First-principles data

1. w-boron nitride (P6_3mc, no. 186): PW91 mean electronic relative permittivity 4.587, long-wavelength refractive index (mean over directions) 2.142, birefringence (extraordinary less ordinary index) 0.037 [experimental value: BN (cubic): electronic permittivity 4.5 (polycrystal, 298 K, hot-pressed compact of crystallites, infrared reflectivity oscillator analysis); BN (hexagonal layered (hBN), P63/mmc): size of the birefringence 0.9 (single crystal, at 250 nm, optically negative, imaging spectroscopic ellipsometry); BN (zincblende, F-43m): refractive index 2.117 (visible range)]
2. sodium thiophosphate (Na3PS4) (I-42m, no. 121): PET-MAD-S 1.6+D3(BJ) (machine-learned potential) volume 24.9 Å³/atom [experimental value: Na3PS4 (P-421c): volume 21.44 Å³/atom (300 K, diffraction)]